layered perovskite Sr2MoO4 (I4/mmm) | rMGGAC | density of electronic states g(E) within roughly 0.2 eV on either side of the Fermi level 0.336 states/eV per atom
SrCa3Cu4 (P3m1), +2% uniaxial strain along [1-100], other dimensions held | HSE06 hybrid DFT | density of electronic states g(E) within roughly 0.2 eV on either side of the Fermi level 0.436 states/eV per atom
CaZrPI (R3m, rhombohedral) | MS0 (remark: doubtful: the average over energy may be far from the value at the Fermi level itself, and can even change the other way) | density of electronic states g(E) within roughly 0.2 eV on either side of the Fermi level 0.429 states/eV per atom
TaCo$_{2}$Al (Fm$\bar{3}$m, cubic), -2% isotropic strain within the (110) plane | vdW-DF-cx | density of electronic states g(E) within roughly 0.2 eV on either side of the Fermi level 0.759 states/eV per atom | average band velocity magnitude at E$_{F}$ 2.366 10⁵ m/s | spin polarization near the Fermi level -4.33 % | highest spin magnetic moment among all atomic sites 0.738 μ_B [experiment: unstrained TaCo2Al (Fm-3m): ordered moment 0.75 μB (for Co)]
CuZn$_{7}$ (Fm$\bar{3}$m, cubic) | DFT-LDA | density of electronic states g(E) within roughly 0.2 eV on either side of the Fermi level 0.297 states/eV per atom
Ir5Ag (P4/mmm) | DFT-LDA | density of electronic states g(E) within roughly 0.2 eV on either side of the Fermi level 0.856 states/eV per atom
Co$_{4}$Ga$_{3}$Ge (R3, rhombohedral) | WC | density of electronic states g(E) within roughly 0.2 eV on either side of the Fermi level 0.873 states/eV per atom | spin polarization near the Fermi level -19.76 % | highest spin magnetic moment among all atomic sites 0.559 μ_B
AuBiS (P1), on the lattice of CuBiS | r2SCAN+D3(BJ)-ATM | density of electronic states g(E) within roughly 0.2 eV on either side of the Fermi level 0.048 states/eV per atom